MACE-MPA-0 (machine-learned potential) gives MnVP2 in Pmn21 a bulk modulus of 107 GPa.
PBE+D3(BJ) gives NaLiSe2 in P3m1 a mean electron mass of 0.21 electron masses.
DFT (LDA) gives the (001) surface plane of bcc elemental iron in Im-3m (18.4 Å film) a work function of 3.82 eV. Experiment gives it a work function of 4.67 eV ((001) face).
SevenNet-0 (machine-learned potential) predicts that Cl substituting for O (Cl_{O}) (site 2 of 7) in LaTa3O9 in C2/m (1 in 18) has a substitution energy of 2.69 eV.
DFT-PBEsol gives wulfenite (lead molybdenum oxide) a volume of 14.7 Å³ per atom. In experiments on PbMoO4 (I41/a), the volume is 14.90 Å³/atom (diffraction).
DFT-PBEsol gives the (001) surface of CoNi in Pmmn (12.8 Å film) a net moment of 1.25 μB per atom.
DFT (r2SCAN) predicts that the (111) surface plane of diamond-cubic germanium in Fd-3m (6.7 Å film, hydrogen-capped) has an ionization potential of 4.83 eV.
revPBE+D3(BJ) predicts that the (010) surface of PbSn3O8 in Cmmm (3.5 Å film) (remark: doubtful: it includes the strain energy of another functional's geometry) has a surface energy of 1.52 J/m².
DFT-PBEsol gives a nanosheet of Hf2TeSeS2 a mean distance to the nearest neighbour of 2.596 Å, a height between the outermost atoms of 3.780 Å, a lattice constant a of 6.387 Å, a lattice constant b of 11.13 Å, a mean distance from Se to its 3 nearest neighbours of 2.659 Å and a mean distance from Te to its 3 nearest neighbours of 2.877 Å.
PET-OMat-S (machine-learned potential) predicts that a neutral Sc-on-Nb antisite defect (Sc_{Nb}) in monoclinic wolframite scandium orthoniobate (24-atom cell, from the pure elements) has a defect formation energy of 2.82 eV.
SevenNet-0 (machine-learned potential) predicts that TiVNb2O8 in Immm has a bulk modulus of 157 GPa.
PET-OMat-S (machine-learned potential) predicts that the (010) surface plane of Ta3Nb2C5 in Immm (8.9 Å film) has a surface energy of 1.15 J/m².